Q: What does HSE give for FeCaTeO6 in C2?
A: The calculated lowest direct bandgap is 2.21 eV and the calculated SOC-corrected band gap is 2.07 eV.

Task: estimate the HSE result for Ta2CaO6 in Pmma.
Answer: calculated lowest direct bandgap 4.84 eV, calculated SOC-corrected band gap 4.26 eV, theoretical density 6.24 g/cc and decomposition energy ΔEd (compound minus competing phases) 55 meV per atom
Experimentally, Ta2CaO6 (phase not stated) has a band gap of 4.0 eV.

Task: estimate the HSE result for TaCr3Ag2S8 in R-3m.
Answer: calculated lowest direct bandgap 0.67 eV

Task: estimate the HSE result for AgY2RbS4 in Cmcm.
Answer: calculated lowest direct bandgap 2.38 eV and calculated SOC-corrected band gap 2.25 eV

Q: What does HSE give for Ca3Al2O6 in R-3?
A: The calculated lowest direct bandgap is 5.23 eV, the theoretical density is 2.99 g/cc and the decomposition energy ΔEd (compound minus competing phases) is 42 meV per atom.
Experiment gives Ca3Al2O6 (β, Pa-3) a density of 3.04 g/cm³.

Task: estimate the r²SCAN+rVV10 result for CdCu2GeTe2S2 in C2.
Answer: calculated lowest direct bandgap 0.44 eV

Q: What does HSE give for Er2CO in C2/c (remark: 4f levels left out)?
A: The calculated lowest direct bandgap is 0.10 eV.

Q: What does HSE give for Ta3PrO9 in P2_1/m (remark: 4f levels left out)?
A: The calculated lowest direct bandgap is 4.23 eV and the calculated SOC-corrected band gap is 3.99 eV.

Task: estimate the r²SCAN result for SnZnTl2S4 in I-42m.
Answer: calculated lowest direct bandgap 1.11 eV

Q: What does HSE give for CaLi2GeO4 in I-42m?
A: The calculated lowest direct bandgap is 6.23 eV and the calculated SOC-corrected band gap is 6.17 eV.

Task: estimate the HSE result for InB3O6 in C2.
Answer: calculated lowest direct bandgap 5.59 eV

Q: What does HSE give for Be2ZnBaO4 in P-62c?
A: The calculated lowest direct bandgap is 4.38 eV, the calculated SOC-corrected band gap is 4.36 eV, the theoretical density is 4.91 g/cc and the decomposition energy ΔEd (compound minus competing phases) is 45 meV per atom.

Task: estimate the HSE result for As2O3 in P2_1.
Answer: calculated lowest direct bandgap 4.76 eV
In the lab, As2O3 (monoclinic, P21/c) shows a band gap of 4.0 eV.

Q: What does HSE give for Ag2BeGeTe4 in I-4?
A: The calculated lowest direct bandgap is 1.20 eV.

Task: estimate the HSE result for Zr7Ca2O16 in R-3.
Answer: calculated lowest direct bandgap 5.62 eV

Q: What does r²SCAN give for ZnSnSbP in I212121?
A: The calculated lowest direct bandgap is 0.14 eV.

Q: What does HSE give for Ti2In2O7 in Fd-3m?
A: The calculated lowest direct bandgap is 2.25 eV.

Q: What does HSE give for MgKSb in P4/nmm?
A: The calculated lowest direct bandgap is 1.87 eV and the calculated SOC-corrected band gap is 1.66 eV.

Task: estimate the r²SCAN+U result for WMnMg2O6 in R3.
Answer: calculated lowest direct bandgap 2.49 eV

Task: estimate the HSE result for orthorhombic GeS.
Answer: calculated lowest direct bandgap 1.76 eV and calculated SOC-corrected band gap 1.61 eV
Experiment gives GeS (Pnma) a smallest direct gap of 1.6 eV (single crystal, room-temperature absorption) and a band gap of 1.69 eV (orthorhombic layered, 80 K, optical absorption).

Q: What does HSE give for Al3GaSb4 in P-43m?
A: The calculated lowest direct bandgap is 1.34 eV.

Q: What does HSE06+D3 give for Cd3MgS4 in P-43m?
A: The calculated lowest direct bandgap is 2.77 eV, the calculated SOC-corrected band gap is 2.75 eV, the theoretical density is 4.27 g/cc and the decomposition energy ΔEd (compound minus competing phases) is 31 meV per atom.

Task: estimate the HSE result for Na4SiO4 in P-1.
Answer: calculated lowest direct bandgap 5.18 eV

Q: What does HSE give for double perovskite YBa2SbO6?
A: The calculated lowest direct bandgap is 5.83 eV, the calculated SOC-corrected band gap is 5.83 eV, the theoretical density is 6.48 g/cc and the decomposition energy ΔEd (compound minus competing phases) is -95 meV per atom.

Task: estimate the HSE result for Al2Nd2SrO7 in I4/mmm (remark: 4f levels left out).
Answer: calculated lowest direct bandgap 5.18 eV

Q: What does HSE give for ZnCdSe2 in P-4m2?
A: The calculated lowest direct bandgap is 1.80 eV and the calculated SOC-corrected band gap is 1.66 eV.
Experimentally, ZnCdSe2 (alloy, F-43m) has a band gap of 2.1 eV (experimental value quoted from Adachi's 2009 compilation).

Task: estimate the HSE result for ZnBa2Sb2 in Ibam.
Answer: calculated lowest direct bandgap 0.99 eV and calculated SOC-corrected band gap 0.57 eV

Task: estimate the HSE result for Sn2Cd2As3P in C2.
Answer: calculated lowest direct bandgap 0.44 eV and calculated SOC-corrected band gap 0.38 eV

Q: What does HSE give for scheelite-type RbIO4?
A: The calculated lowest direct bandgap is 4.72 eV, the theoretical density is 3.86 g/cc and the decomposition energy ΔEd (compound minus competing phases) is 98 meV per atom.
Experiment gives RbIO4 (I41/a) a density of 3.918 g/cm³ (tetragonal, given as specific gravity).

Task: estimate the HSE result for AgGaP2Se6 in Pbca.
Answer: calculated lowest direct bandgap 2.49 eV and calculated SOC-corrected band gap 2.48 eV
In experiments on AgGaP2Se6 (Pbca), the band gap is 2.6 eV (α, orthorhombic).

Task: estimate the HSE result for defect chalcopyrite HgGa2Se4 in I-4.
Answer: calculated lowest direct bandgap 1.86 eV and calculated SOC-corrected band gap 1.71 eV
In experiments on HgGa2Se4 (I-4), the smallest direct gap is 1.95 eV (thiogallate, 300 K, optical) and the band gap is 1.95 eV (defect chalcopyrite, 298 K).

Task: estimate the HSE result for Bi2OSe2 in P4/nmm.
Answer: calculated lowest direct bandgap 1.16 eV and calculated SOC-corrected band gap 0.52 eV